DFT results

ordered Mg0.5Zn0.5S (P-4m2, #115)
functional: DD-r2SCANH with spin-orbit coupling
theoretical bandgap energy: 4.63 eV

LiBaMg11 (C2/m)
functional: r2SCAN+rVV10
density: 2.10 g/cc
signed distance to the hull of all other phases (positive above): 19 meV per atom
E_coh: 1.88 eV/atom
electronic density of states at the Fermi level N(E_F): 0.47 per eV per atom

ordered Ga0.5Al0.5N (P3m1, #156)
functional: DFT-r2SCAN
high-frequency dielectric constant ε_∞ (r2SCAN): 4.75
measured: Ga0.5Al0.5N (alloy, P63mc): electronic permittivity 4.4 (film, in the basal plane, infrared ellipsometry)

Li2Sr2Nb3O10 (I4/mmm, #139)
functional: DFT-r2SCAN
B_0: 123 GPa

TlInS2-III (P63/mmc)
functional: r2SCAN+rVV10
B_0: 57 GPa

(110)-oriented HfZn surface (Pm-3m, #221)
functional: DFT-r2SCAN
remark: on (110), next to Hf and Zn
DFT-r2SCAN reaction barrier for N2 dissociation from the adsorbed molecular precursor: 0.70 eV

LaPd4As2 (P42/mnm, #136)
functional: DFT-r2SCAN
B_0: 136 GPa

Th3Ru (Pnma, #62)
functional: DFT-r2SCAN
ΔE_f: -0.32 eV/atom

CrSbO4 (Cmmm, #65)
functional: r2SCAN+U
atomic volume: 10.8 Å³ per atom

PtGeSe (Pca21, #29), temperature: 300, carriers: electrons, doping: 19
functional: DFT-r2SCAN
AMSET electron mobility along the second-best axis at 300 K: 913 cm²/(V s)
fraction of electron scattering due to polar phonons in the pure crystal at 300 K: 92 %
polar optical phonon scattering rate of electrons in the pure crystal at 300 K: 9.3 per ps
electron drift mobility μ computed using AMSET at a carrier density of 10¹⁹ cm⁻³ and 300 K: 681 cm²/(V s)
AMSET n-type conductivity at 300 K for n = 10¹⁹ cm⁻³: 1091 S/cm
AMSET-calculated best-axis power factor (PF) at 300 K, maximized over electron concentration: 47.4 μW/(cm K²)

Ca5Al2Sb6 (Pbam, #55)
functional: DFT-r2SCAN
ΔE_f: -0.95 eV/atom

pseudowollastonite-type SrSiO3, interstitial Be (Be_i)
functional: DFT-r2SCAN
remark: with the framework broken
binding energy of an extra beryllium atom to the host lattice: -2.72 eV

(210)-oriented ordered Hg0.75Cd0.25Te surface (P-43m, #215)
functional: r2SCAN+rVV10
surface energy per unit area: 0.29 J m⁻²

(312)-oriented AgCuHgSnTe4 surface (I-4, #82)
functional: r2SCAN+rVV10
surface energy per unit area: 0.46 J m⁻²

ordered Cd0.75Zn0.25Te (R3m, #160)
functional: r2SCAN+rVV10
density: 5.71 g/cc
signed distance to the hull of all other phases (positive above): 16 meV per atom
E_coh: 2.45 eV/atom

Ag8Rh7AsS16 (Cm, #8)
functional: r2SCANh
ΔE_f: -0.47 eV/atom